Ca2NiPt3Sb4 (P-4m2) by DFT-r2SCAN -> cell volume per atom 22.1 A^3/atom
Mg<sub>2</sub>InWO<sub>6</sub> (No. 1) by r2SCAN+U -> cell volume per atom 11.2 A^3/atom
ScFeRh<sub>2</sub> (No. 123) by DFT-r2SCAN -> cell volume per atom 14.8 A^3/atom
Rb4Bi2O5 (Cm) by DFT-r2SCAN -> cell volume per atom 24.6 A^3/atom
Pd3Bi (Pmmn) by DFT-r2SCAN -> cell volume per atom 17.3 A^3/atom
Pd<sub>2</sub>RhSi (No. 69) by DFT-r2SCAN -> cell volume per atom 14.0 A^3/atom
Ag3Te2 (P-421m) by r2SCAN+rVV10 -> cell volume per atom 25.5 A^3/atom
La<sub>2</sub>Pt<sub>4</sub>Al<sub>3</sub>Si (No. 115) by DFT-r2SCAN -> cell volume per atom 19.2 A^3/atom
Zr4RhPd3 (Pm) by DFT-r2SCAN -> cell volume per atom 18.8 A^3/atom
C<sub>12</sub>H<sub>11</sub>CdN<sub>9</sub>O<sub>3</sub> (No. 5) by r2SCAN+rVV10 -> cell volume per atom 11.0 A^3/atom
SrLa<sub>4</sub>Te<sub>5</sub> (No. 12) by r2SCAN+rVV10 -> cell volume per atom 34.2 A^3/atom
Ir<sub>2</sub>PtGe<sub>4</sub> (No. 12) by DFT-r2SCAN -> cell volume per atom 17.9 A^3/atom
Mn2RhTe6 (P-31m) by r2SCAN+rVV10 -> cell volume per atom 25.7 A^3/atom
Mg<sub>3</sub>Ag<sub>3</sub>Ga<sub>2</sub> (No. 189) by DFT-r2SCAN -> cell volume per atom 18.3 A^3/atom
K3Mn2USe6 (C2/m) by r2SCAN+rVV10 -> cell volume per atom 26.3 A^3/atom
V<sub>2</sub>Ni<sub>8</sub>Ge (No. 12) by DFT-r2SCAN -> cell volume per atom 11.1 A^3/atom
Rb<sub>3</sub>ZrTe<sub>3</sub> (No. 12) by r2SCAN+rVV10 -> cell volume per atom 43.1 A^3/atom
BaGdAgTe<sub>2</sub>Se (No. 63) by r2SCAN+rVV10 -> cell volume per atom 30.3 A^3/atom
Mg<sub>2</sub>Pd<sub>5</sub>Au<sub>2</sub> (No. 12) by DFT-r2SCAN -> cell volume per atom 15.8 A^3/atom
CoNi2P (Pnma) by DFT-r2SCAN -> cell volume per atom 11.0 A^3/atom
SrLa<sub>2</sub>In<sub>2</sub> (No. 127) by DFT-r2SCAN -> cell volume per atom 35.3 A^3/atom
CsRb2PdF5 (P4/mbm) by DFT-r2SCAN -> cell volume per atom 20.3 A^3/atom
CsCdNpSe<sub>3</sub> (No. 63) by r2SCAN+rVV10 -> cell volume per atom 32.3 A^3/atom
K6RuF12 (R-3) by DFT-r2SCAN -> cell volume per atom 20.6 A^3/atom
Ta2V4C3P3 (C2/c) by DFT-r2SCAN -> cell volume per atom 11.9 A^3/atom
SrTl<sub>2</sub>Po<sub>2</sub> (No. 166) by r2SCAN+rVV10 -> cell volume per atom 37.8 A^3/atom
Y<sub>6</sub>IrO<sub>12</sub> (No. 148) by DFT-r2SCAN -> cell volume per atom 13.5 A^3/atom
K<sub>2</sub>Np<sub>2</sub>S<sub>5</sub> (No. 64) by DFT-r2SCAN -> cell volume per atom 24.9 A^3/atom
Mn<sub>14</sub>FeGa (No. 65) by DFT-r2SCAN -> cell volume per atom 14.3 A^3/atom
TaNbRhPt (Pmmm) by DFT-r2SCAN -> cell volume per atom 15.9 A^3/atom
AlNS<sub>2</sub>Cl<sub>4</sub> (No. 62) by r2SCAN+rVV10 -> cell volume per atom 25.5 A^3/atom [experimental value: volume = 27.51 Å³/atom (diffraction)]
LiPuZrSe<sub>4</sub> (No. 74) by r2SCAN+rVV10 -> cell volume per atom 26.8 A^3/atom